Computed values

When GaAlB2N4 in Cm (-2.4% biaxial strain in the (100) plane) is calculated with LAK, the calculated band gap is 4.8 eV.
When tetragonal BaScSiF in P4/nmm ((100) plane strained biaxially by -1.5%) is calculated with MACE-MPA-0 (machine-learned potential), the energy relative to the unstrained cell is 2.724 meV/atom and the mean in-plane stress, positive in tension is -1.167 GPa.
In experiments on CdS (F-43m), the highest zone-centre phonon is 246 cm⁻¹ (film, 4.1 nm, 100 K, in situ resonant Raman). We ran DFT (PBEsol) on CdS in P42/mnm (remark: without LO-TO splitting) and found that its highest zone-center phonon frequency is 312 cm⁻¹.
We ran DFT (PBEsol) on trigonal YPd₂ZnGa₂ intermetallic in P-3m1 and found that its resistivity at 300 K is 29 μΩ cm.
We ran HSE06 hybrid DFT on CsBiIn2Br6 in R3 and found that its density is 4.010 g/cm³, its mean distance to the nearest neighbour is 3.026 Å, its lattice constant a is 8.303 Å, its lattice constant c is 21.87 Å and its mean distance from the Bi site to its 6 nearest neighbours is 2.884 Å.
We ran SCAN+rVV10 on monoclinic Sc₄AsSbPBi in P2/m and found that its density of states within about 0.4 eV of the Fermi level is 0.148 states/eV per atom and its energy of mixing from Sc4AsSb2Bi and Sc4AsP2Bi in the P2/m structure is 75.03 meV/atom.
When RuRh7 in Fm-3m (on the lattice of RuPt7) is calculated with r2SCAN meta-GGA, the calculated band gap is 0.0 eV.
We ran HSE06 hybrid DFT on Sc3AlN4 in Amm2 and found that its density is 3.282 g/cm³, its mean distance to the nearest neighbour is 1.995 Å, its lattice constant a is 3.397 Å, its lattice constant b is 8.210 Å, its lattice constant c is 7.904 Å and its mean distance from Al to its 4 nearest neighbours is 1.946 Å.
We ran r²SCAN+D3(BJ)-ATM on KAgC2 in P4/mmm (-1.5% biaxial strain in the (110) plane) and found that its volume is 23 Å³ per atom.
We ran HSE06 hybrid DFT on monoclinic scandium silver sulfide ScAgS₂ in C2 and found that its calculated band gap is 1.9 eV.
We ran DFT (PBEsol) on orthorhombic PtPdAgZn intermetallic in Pmmm (remark: without LO-TO splitting) and found that its highest zone-center phonon frequency is 218 cm⁻¹.
We ran HSEsol on tetragonal Sc₂NiAl₈ intermetallic in P4/mmm and found that its calculated band gap is 0.0 eV.
We ran HISS on tetragonal lanthanum magnesium zinc nitride La₂MgZnN in P4/mmm (external pressure of 4.5 GPa) (remark: without LO-TO splitting) and found that its highest zone-center phonon frequency is 580 cm⁻¹.
We ran r2SCAN meta-GGA on Y6In2GaP3 in C2/m (remark: without LO-TO splitting) and found that its highest zone-center phonon frequency is 309 cm⁻¹.
We ran rev-vdW-DF2 on monoclinic barium strontium calcium telluride BaSr₂CaTe₄ in P2/m and found that its hole mass (harmonic mean over directions) is 0.279 m_e, its shear modulus (Hill average) is 23.19 GPa, its Young's modulus (Hill average) is 57.46 GPa, its Poisson's ratio (Hill average) is 0.239 and its longitudinal speed of sound in a polycrystal is 3.759 km/s.
When monoclinic lutetium titanium oxide Lu₂TiO₅ in C2/c is calculated with DFT (PBEsol), the shear modulus (Hill average) is 63.13 GPa, the Young's modulus (Hill average) is 167.6 GPa, the Poisson's ratio (Hill average) is 0.327, the longitudinal speed of sound in a polycrystal is 5.546 km/s and the transverse speed of sound in a polycrystal is 2.811 km/s.
We ran EAM (force field) on Ni2CuAl in P4/mmm (remark: doubtful: it relaxed to a cell whose proportions differ from the given one's by over 8%) and found that its elastic constant C44 is 48.59 GPa, its Poisson's ratio (Hill average) is 0.289, its longitudinal speed of sound in a polycrystal is 3.935 km/s, its transverse speed of sound in a polycrystal is 2.144 km/s and its elastic Debye temperature is 307.1 K.
We ran HSE06 hybrid DFT on BaAsBS4 in C2/m and found that its calculated band gap is 3.2 eV.
When orthorhombic TiMo₃ intermetallic in Immm is calculated with BEEF-vdW, the density of states within about 0.4 eV of the Fermi level is 0.732 states/eV per atom.
We ran DFT (PBEsol) on SrLa2AlC in P4/mmm and found that its bulk modulus is 51 GPa.
When monoclinic lead hafnium oxide (PbHfO₃) in P2₁/m is calculated with DFT-LDA (remark: doubtful: it includes the strain energy of another functional's geometry), the formation energy is -2.9 eV per atom.
We ran DFT-LDA on tetragonal gallium aluminum phosphide GaAl₄P₅ in I-4m2 (remark: doubtful) and found that its mean electron effective mass is 0.32 electron masses.
When rhombohedral yttrium rubidium oxide YRbO₂ in R-3m is calculated with EV93, the median energy of the optical transitions is 8.778 eV.
When Au2LiZn4 in R-3m is calculated with DFT (PBEsol), the volume is 16 Å³ per atom.
We ran TM on PdAuO2 in P2/m and found that its density of states within about 0.4 eV of the Fermi level is 0.292 states/eV per atom.
We ran PBEsol0 on rhombohedral Hg₃ZnSe₂Te₂ in R3m and found that its calculated band gap is 0.5 eV.
When orthorhombic Sc₂S₂Te in Immm is calculated with DFT-LDA (remark: doubtful: it includes the strain energy of another functional's geometry), the formation energy is -1.8 eV per atom.
We ran HISS on tetragonal Zn₂SnSiAs₄ in I-42m and found that its calculated band gap is 1.1 eV.
When monoclinic vanadium zinc bromide VZnBr₄ in C2/m is calculated with HSE06+D3(BJ) (remark: not the ground state), the formation energy is -1.4 eV per atom.
We ran HSE06 hybrid DFT on monoclinic PbZn₃TeSe₃ in Pm and found that its density is 5.811 g/cm³, its mean distance to the nearest neighbour is 2.544 Å, its lattice constant a is 6.200 Å, its lattice constant b is 4.224 Å, its lattice constant c is 8.443 Å and its β of the conventional cell is 97.02 °.
When rhombohedral gadolinium orthogallate (GdGaO₃) in R-3c is calculated with HSE06 hybrid DFT, the lowest optical phonon at the zone centre (negative if imaginary) is -63.45 cm⁻¹.
When MoSi2-type Ti₂Zn is calculated with HSE06 hybrid DFT (remark: without LO-TO splitting), the highest zone-center phonon frequency is 309 cm⁻¹.